Simulation summary

According to PBEsol, Hf at the Ca position (Hf$_{Ca}$) in calcium platinum gallium silicide (Ca$_2$Pt$_7$GaSi$_3$) (space group I-4m2) (site fraction 1/4) has a density of states within about 0.4 eV of the Fermi level of 0.327 states/eV per atom. At the HSE06 level, the (001) facet of lanthanum aluminum germanide (LaAlGe$_2$) (space group Cmcm) (t$_{film}$ = 4.7 Å) (remark: doubtful) shows a density of states within about 0.2 eV of the Fermi level of 0.284 states/eV per atom. According to PBEsol, intermetallic LaYPd$_6$ (space group P4/mmm) has a density of states within about 0.4 eV of the Fermi level of 0.475 states/eV per atom. According to r2SCAN, Si substituting for N (next to 1 Al and 3 Ga) in Ga3AlN4 (space group Pmm2) (1 in 16) has a lattice constant a of 3.219 Å, a lattice constant b of 6.417 Å, a lattice constant c of 4.528 Å, a mean distance from the doped site to its 4 nearest neighbours of 2.259 Å and a change in volume per atom of 5.062 %. At the MACE-MPA-0 (machine-learned potential) level, Ba$_3$AsPO$_2$Se$_6$ (space group P3m1) shows a formation energy of -1.4 eV per atom. Experimentally, Pb (Fm-3m) has a band gap of 0 eV (a metal, no gap). According to MGGAC, lead (space group I4$_1$/amd) has a calculated band gap of 0.0 eV. According to r2SCAN, Ge at the In position (Ge$_{In}$) (14-fold site) in intermetallic Y$_5$AgIn$_4$ (space group P4/mmm) (site fraction 1/16) has a lattice constant a of 3.596 Å, a lattice constant c of 19.91 Å, a mean distance from the doped site to its 14 nearest neighbours of 3.411 Å and a change in volume per atom of -0.885 %. At the r2SCAN+SOC level, a neutral Hf-on-Zr antisite defect (Hf$_{Zr}$) in hafnium zirconium silver nitride (Hf$_2$ZrAgN) (space group P4/mmm) (30-atom supercell) shows a density of states within about 0.4 eV of the Fermi level of 0.489 states/eV per atom. At the N12 level, intermetallic Ru$_6$TaMo$_5$Ni$_4$ (space group Fmm2) (remark: doubtful: it includes the strain energy of another functional's geometry) shows a formation energy of 0.0 eV per atom. According to PBEsol, CaLa$_2$RhS$_4$O$_2$ (space group P-1) (remark: doubtful: the cell and its end members may not have kept one structure) has an energy of mixing from CaLa2RhO6 and CaLa2RhS6 in the R-3 structure of -63.39 meV/atom. According to r2SCAN, the (10-10) facet of intermetallic ErAuSn (space group P6$_3$mc) (t$_{film}$ = 4.0 Å) has a net magnetic moment of 1.0 μB per atom. At the HSE06 level, a neutral Fe vacancy in Ba3RuFe2O9 (space group P-3m1) (30-atom cell, from the pure elements) (remark: doubtful: it includes the strain energy of another functional's geometry) shows a formation energy of 6.4 eV. At the r2SCAN level, Co substituting for Ca in Ca2Al2O5 (space group Ima2) (1 in 8) shows a calculated widest gap near the Fermi level of 2.384 eV and a calculated gap between filled and empty levels of 2.384 eV. At the r2SCAN level, Ni at the Rh position (Ni$_{Rh}$) in intermetallic RhAuSn$_2$ (space group P-3m1) (site fraction 1/9) shows a lattice constant a of 4.161 Å, a lattice constant c of 5.482 Å, a mean distance from the doped site to its 8 nearest neighbours of 2.659 Å and a change in volume per atom of -0.511 %. At the PBEsol level, a (110) film of CaYIr (about 7 Å thick, with Sr for the outermost Ca) shows a mean distance to the nearest neighbour of 2.812 Å, a height between the outermost atoms of 5.666 Å and a distance from a replaced site to the nearest atom of the rest of the film of 3.143 Å. According to HSE06, Se at the Te position (Se$_{Te}$) in KMgTlSiTe$_4$ (space group I222) (site fraction 1/16) has a calculated widest gap near the Fermi level of 2.369 eV and a calculated gap between filled and empty levels of 2.369 eV. At the LAK level, the (100) facet of B$_3$N$_2$As (space group I-4m2) (t$_{film}$ = 5.7 Å) (remark: doubtful) shows a work function of 3.8 eV. At the r2SCAN+D3(BJ) level, a 2D form of titanium diselenide (space group P6$_3$/mmc) (1L) (remark: doubtful) shows a work function of 5.4 eV. According to HSE06, a neutral vacancy on the Al sublattice (V$_{Al}$) in calcium lanthanum aluminum nitride (Ca$_2$LaAlN) (space group P4/mmm) (30-atom supercell, elemental reference states) (remark: doubtful: it includes the strain energy of another functional's geometry) has a formation energy of 0.7 eV. At the r2SCAN level, Sb at the Al position (Sb$_{Al}$) (site 1 of 3) in ZrGa2-type TiAl$_2$ (site fraction 1/24) shows a lattice constant a of 3.933 Å, a lattice constant b of 12.17 Å, a lattice constant c of 3.997 Å, a mean distance from the doped site to its 12 nearest neighbours of 2.872 Å and a change in volume per atom of 1.425 %. According to MACE-MPA-0 (machine-learned potential), Zr2TaVNb12 (space group Imm2) has a volume of 19 Å³ per atom. At the LDA level, intermetallic MnCr$_3$Pt$_{12}$ (space group Im-3m) shows a transverse speed of sound in a polycrystal of 2.455 km/s and an elastic Debye temperature of 338.9 K. At the PBEsol level, intermetallic Sc$_3$Au$_2$CuZn$_3$ (space group P-62m) (remark: without LO-TO splitting) shows a highest zone-center phonon frequency of 237 cm⁻¹. At the PBEsol level, Zr at the Ti position (Zr$_{Ti}$) in alpha-TiPt (with 25% zirconium) shows a density of states within about 0.4 eV of the Fermi level of 0.957 states/eV per atom.